Computed values

Within r2SCAN+rVV10, Sc3SnTe2 (Immm) is found to have a B0 of 67 GPa. Within PBEsol+U+V (U and V by linear response), Dy2MnSbO7 (Imma) (element: Mn) (remark: 4f moments left out) is found to have a largest magnetic moment on any atom calculated with PBEsol+U+V of 3.49 μB. CaSbO3 (R3) was studied in HSE06 hybrid DFT, where its calculated Eg equals 3.10 eV. Within r2SCAN meta-GGA, the (201) surface plane of Hf2MnSi2 (P4/mbm) is found to have a specific surface energy of 1.92 J/m². Within HSE06 hybrid DFT, PtGa15Se40 (P1) is found to have a calculated Eg of 1.21 eV. Within r2SCAN+rVV10, ordered Sr0.5Ca0.5O2 (C2/m) is found to have a B0 of 81 GPa. Within r2SCAN meta-GGA, the (010) surface plane of Fe5Ga3 (Cmmm) is found to have a specific surface energy of 1.71 J/m². Li2Zn2Mo3O12 (P-1) was studied in r2SCAN+U, where its average volume per atom equals 13.5 Å³ per atom. Within r2SCAN meta-GGA, Ti8C2N (C2/m) is found to have a crystallographic density Dx of 4.58 g/cm3, an E_compound − E_competing phases of 93 meV atom⁻¹, an atomization energy per atom of 5.94 eV per atom and a D(EF) of 0.66 per eV per atom. Within r2SCAN (on a learned potential's structures, which DFT didn't relax again where its forces were small, with any size correction from that potential's own relaxations), Ruddlesden–Popper Ba3Zr2O7 (remark: here with no correction for the supercell's size) is found to have a copper interstitial migration energy along the most favorable pathway of 0.485 eV. chalcopyrite copper aluminium disulphide was studied in HSE06 hybrid DFT, where its p-type Fermi surface complexity factor calculated with the HSE06 hybrid functional equals 0.9, its HSE06 hole effective mass along the lightest direction equals 0.97 m_e, its HSE06 hole effective mass along the heaviest direction equals 1.50 m_e, its smallest HSE06-calculated vertical energy distance from the hole band to the next band near the VB edge equals 0.10 eV, its assured Nv*K* for holes (HSE06) equals 0.9 and its assured DOS mass md* for holes from HSE06 equals 1.19 m_e. Mn5O8 (C2/m) was studied in r2SCAN+U, where its B0 equals 157 GPa. tetragonal plumbous oxide was studied in optB86b-vdW, where its calculated Eg equals 1.30 eV. Experimentally, it has a band gap of 1.9 eV (litharge (α, tetragonal)). ordered Ba0.875Sr0.125GeO3 (P1) was studied in HSE06 hybrid DFT, where its calculated Eg equals 5.45 eV. Within HSE06 hybrid DFT, wadeite-type Rb2SnSi3O9 is found to have an average volume per atom of 14.4 Å³ per atom. As measured, it has a volume of 13.97 Å³/atom (diffraction). Heusler Ni2NbGa (Fm-3m) was studied in r2SCAN+rVV10, where its modulus of rigidity equals 51 GPa and its tensile modulus equals 141 GPa. Within r2SCAN meta-GGA, Y2Ir6B (Fm-3m) is found to have an average volume per atom of 15.3 Å³ per atom. Within the study of adsorption in HSE06 (starting from r2SCAN's structures), the (20-1) surface of TiTaMo (C2/m) is found to have a ΔE_H* (HSE06) of -1.17 eV, a ΔE_N* (HSE06) of -3.11 eV and a HSE06 adsorption energy of H relative to that of N of 1.94 eV. Within HSE06 hybrid DFT, α-GaAsO4 (P3121) is found to have a total magnetic moment per atom of 0.00 Bohr magnetons per atom. BaO3 (Aea2) was studied in the study of doping limits (r2SCAN, against HSE06's band edges), where its E_pin(p-type) − E_VBM equals -0.41 eV. ZnTi8Sn7F48 (Fm-3m) was studied in PBE0, where its average volume per atom equals 18.9 Å³ per atom. Within RPBE against the same mixture relaxed again, Sr2Mg12Pt7 (P-6) (compare: mixture) is found to have an energy above the competing-phase mixture (RPBE) of -7 meV atom⁻¹. Within r2SCAN meta-GGA, B2 cobalt monoaluminide is found to have a crystallographic density Dx of 6.27 g/cm3, an atomization energy per atom of 4.70 eV per atom and a D(EF) of 0.182 per eV per atom. In experiments on CoAl (Pm-3m), the density is 6.14 g/cm³ (B2, from lattice parameters). MgZrO3 (magnesium zirconium trioxide) (R3c) was studied in a search for hops corrected in HSE06 (with a learned potential, which alone relaxed some or all structures), where its HSE06 diffusion barrier for interstitial hydrogen along the most favourable path equals 0.727 eV.